{"formula": "Cs2InCl5", "sg": "P4/mmm", "xc": "HSE06", "calculated widest gap near the Fermi level [eV]": 4.291, "calculated gap between filled and empty levels [eV]": 4.291}
{"formula": "Na2Mn3Cl8", "sg": "No. 166", "case": "fluorine substituting for chlorine (3-fold site), 1 in 16", "xc": "DD-r²SCANH", "calculated widest gap near the Fermi level [eV]": 6.648, "calculated gap between filled and empty levels [eV]": 6.648, "net spin moment of the cell [μB]": 30, "largest spin moment on one atom [μB]": 4.630}
{"formula": "Ba4Hf3TiO12", "sg": "Amm2", "case": "neutral Hf-on-Ba antisite (site 1 of 2), 40-atom cell", "xc": "r²SCAN", "calculated widest gap near the Fermi level [eV]": 2.690, "calculated gap between filled and empty levels [eV]": 0.000}
{"formula": "InGa3S4", "sg": "R3m", "case": "neutral In-on-S antisite (site 2 of 4), 32-atom cell", "xc": "HSE06+D3(BJ)", "remark": "doubtful", "calculated widest gap near the Fermi level [eV]": 0.515, "net spin moment of the cell [μB]": 0.500, "largest spin moment on one atom [μB]": 0.061}
{"formula": "InGa6P3As4", "sg": "No. 1", "case": "neutral phosphorus on the arsenic site (site 4 of 4), 28-atom cell", "xc": "HSE06", "calculated widest gap near the Fermi level [eV]": 1.619, "calculated gap between filled and empty levels [eV]": 1.619}
{"formula": "LiLa2RuO6", "sg": "No. 14", "xc": "BEEF-vdW", "remark": "not the ground state", "calculated widest gap near the Fermi level [eV]": 0.448, "calculated gap between filled and empty levels [eV]": 0.448}
{"formula": "Pb4S3Te", "sg": "No. 8", "case": "antimony substituting for lead (site 2 of 3), 12.5% Sb", "xc": "HSE06", "calculated widest gap near the Fermi level [eV]": 0.366, "calculated gap between filled and empty levels [eV]": 0.000}
{"formula": "Ga4N3As", "sg": "No. 6", "case": "neutral gallium on the arsenic site, 32-atom cell", "xc": "HSE06", "calculated widest gap near the Fermi level [eV]": 1.061, "calculated gap between filled and empty levels [eV]": 1.061}
{"formula": "ferroelectric KH2PO4", "case": "silicon substituting for phosphorus, 1 in 4", "xc": "DD-RSH-CAM", "remark": "doubtful", "calculated widest gap near the Fermi level [eV]": 6.289, "experiment": "undoped KH2PO4 (tetragonal paraelectric, I-42d): band gap = 7.6 eV"}
{"formula": "Cd2Zn3Se5", "sg": "No. 8", "case": "copper substituting for zinc (site 1 of 2), 1 in 9", "xc": "r²SCAN", "calculated widest gap near the Fermi level [eV]": 1.208, "calculated gap between filled and empty levels [eV]": 0.000}
{"formula": "rhombohedral LiNbO3", "sg": "No. 161", "case": "iron substituting for lithium, 1 in 8", "xc": "HSE06", "remark": "doubtful", "calculated widest gap near the Fermi level [eV]": 1.880, "experiment": "undoped LiNbO3 (R3c): optical gap = 3.8 eV (single crystal, approximate, absorption edge at 330 nm)"}
{"formula": "MgZn5O6", "sg": "No. 6", "case": "copper substituting for zinc (site 3 of 5), 1 in 10", "xc": "GW (G₀W₀@r²SCAN)", "remark": "doubtful", "calculated widest gap near the Fermi level [eV]": 1.680}
{"formula": "monazite-type BiPO4", "xc": "LDA", "calculated widest gap near the Fermi level [eV]": 3.763, "calculated gap between filled and empty levels [eV]": 3.763, "experiment": "band gap = 3.87 eV (powder, diffuse reflectance)"}
{"formula": "Ruddlesden–Popper Sr3Ti2O7", "case": "sodium substituting for strontium (12-fold site), 1 in 6", "xc": "HSE06", "calculated widest gap near the Fermi level [eV]": 2.978, "calculated gap between filled and empty levels [eV]": 0.000, "net spin moment of the cell [μB]": 1, "largest spin moment on one atom [μB]": 0.119, "experiment": "undoped Sr3Ti2O7 (layered perovskite, I4/mmm): band gap = 3.2 eV"}
{"formula": "ScSbNi2O6", "sg": "No. 146", "case": "germanium substituting for nickel (site 2 of 2), 1 in 8", "xc": "DD-RSH-CAM", "calculated widest gap near the Fermi level [eV]": 3.172, "calculated gap between filled and empty levels [eV]": 3.172, "net spin moment of the cell [μB]": 2, "largest spin moment on one atom [μB]": 1.818}
{"formula": "Hf2TiS5Se", "case": "Sb substituting for Hf (next to 6 S) in a sheet, 25% Sb", "xc": "HSE06", "remark": "doubtful: the k-mesh, or the interpolation on it, may be too coarse", "calculated widest gap near the Fermi level [eV]": 0.453, "net spin moment of the cell [μB]": 0.000, "largest spin moment on one atom [μB]": 0.000}
{"formula": "AlHfNbO6", "sg": "No. 102", "case": "nitrogen substituting for oxygen (site 1 of 3), 4.17% N", "xc": "r²SCAN", "calculated widest gap near the Fermi level [eV]": 1.744, "calculated gap between filled and empty levels [eV]": 1.744}
{"formula": "Ag2CdSiS4", "sg": "Pmn21", "case": "Ni substituting for Cd, 1 in 4", "xc": "r²SCAN+rVV10", "remark": "doubtful", "calculated widest gap near the Fermi level [eV]": 0.802, "experiment": "undoped Ag2CdSiS4 (Pmn21): band gap = 2.56 eV (powder, diffuse reflectance)"}
{"formula": "orthorhombic SiS2", "case": "magnesium substituting for silicon, 1 in 12", "xc": "DD-PBE0", "calculated widest gap near the Fermi level [eV]": 3.097, "calculated gap between filled and empty levels [eV]": 1.223, "net spin moment of the cell [μB]": 2, "largest spin moment on one atom [μB]": 0.245}
{"formula": "Ga3AlP2Sb2", "sg": "No. 5", "case": "neutral gallium on the antimony site, 32-atom cell", "xc": "AM05", "calculated widest gap near the Fermi level [eV]": 0.664, "calculated gap between filled and empty levels [eV]": 0.000}
{"formula": "FrCu3S2", "sg": "No. 164", "case": "neutral interstitial copper, 36-atom cell", "xc": "PBEsol", "calculated widest gap near the Fermi level [eV]": 0.913, "calculated gap between filled and empty levels [eV]": 0.000}
{"formula": "KFeCr2O8", "sg": "No. 12", "case": "neutral iron on the chromium site, 36-atom cell", "xc": "HISS", "remark": "not the ground state", "calculated widest gap near the Fermi level [eV]": 3.431, "calculated gap between filled and empty levels [eV]": 3.431, "net spin moment of the cell [μB]": 17, "largest spin moment on one atom [μB]": 4.218}
{"formula": "MgCdZn5O7", "sg": "No. 160", "xc": "HLE16", "calculated widest gap near the Fermi level [eV]": 2.075, "calculated gap between filled and empty levels [eV]": 2.075}
{"formula": "KAg3CdC6N6", "sg": "No. 149", "case": "neutral interstitial cadmium, 34-atom cell", "xc": "r²SCAN+rVV10", "calculated widest gap near the Fermi level [eV]": 1.436, "calculated gap between filled and empty levels [eV]": 1.010}